First-principles data

We ran BEEF-vdW on orthorhombic CoAlGe in Pnma and found that its DOS near E_F (about ±0.4 eV) is 0.571 states/eV per atom.
We ran HSE12 on orthorhombic TaMoIrRh in Pmmm and found that its DOS near E_F (about ±0.4 eV) is 0.506 states/eV per atom.
We ran OFR2 on TaNbRu2Co2Pt2 in Pmmm (1 + 1 superlattice) and found that its DOS near E_F (about ±0.4 eV) is 0.743 states/eV per atom.
When tetragonal ScIr₂Ge in I4/mmm is calculated with r2SCAN, the DOS near E_F (about ±0.4 eV) is 0.230 states/eV per atom.
We ran optB88-vdW on trigonal YLu in P3̄m1 (SL with (m, n) = (4, 4)) and found that its DOS near E_F (about ±0.4 eV) is 1.634 states/eV per atom.
When V4Mo2MnFe in Pmm2 is calculated with HISS, the DOS near E_F (about ±0.4 eV) is 0.334 states/eV per atom.
When Cr2FeAl in Immm is calculated with PBEsol, the DOS near E_F (about ±0.4 eV) is 0.771 states/eV per atom.
When orthorhombic CrFePt₂ in Pmm2 is calculated with r2SCAN (remark: not the ground state), the DOS near E_F (about ±0.4 eV) is 0.771 states/eV per atom, the spin polarization near the Fermi level is 6.96 % and the maximum site-projected spin moment is 3.435 μ_B.
Measurements on NdMnGe (P4/nmm) find an ordered moment of 3.17 μB (for Mn, 2 K, neutron powder diffraction). When tetragonal NdMnGe in P4/nmm is calculated with r2SCAN (remark: not the ground state), the DOS near E_F (about ±0.4 eV) is 1.608 states/eV per atom, the spin polarization near the Fermi level is 53.85 % and the maximum site-projected spin moment is 4.021 μ_B.
We ran HSE03 on rhombohedral Mg₂CoCd₃ in R3̄m and found that its DOS near E_F (about ±0.4 eV) is 0.251 states/eV per atom, its spin polarization near the Fermi level is -10.32 % and its maximum site-projected spin moment is 1.973 μ_B.
We ran r2SCAN on cubic NiAl₂ in Fm3̄m and found that its DOS near E_F (about ±0.4 eV) is 0.417 states/eV per atom, its shear modulus (VRH average) is 58.52 GPa, its VRH-averaged elastic modulus E is 151.4 GPa, its elastic modulus C11 is 203.1 GPa, its elastic modulus C12 is 82.20 GPa and its elastic modulus C44 is 57.27 GPa.
When MnCo2Si (Fm-3m) is measured, the ordered moment is 3.57 μB (Heusler, for Mn). We ran r2SCAN on Heusler MnCo₂Si and found that its DOS near E_F (about ±0.4 eV) is 0.304 states/eV per atom, its spin polarization near the Fermi level is 85.85 %, its maximum site-projected spin moment is 3.153 μ_B and its m_L (most magnetic element) is 0.010 μ_B.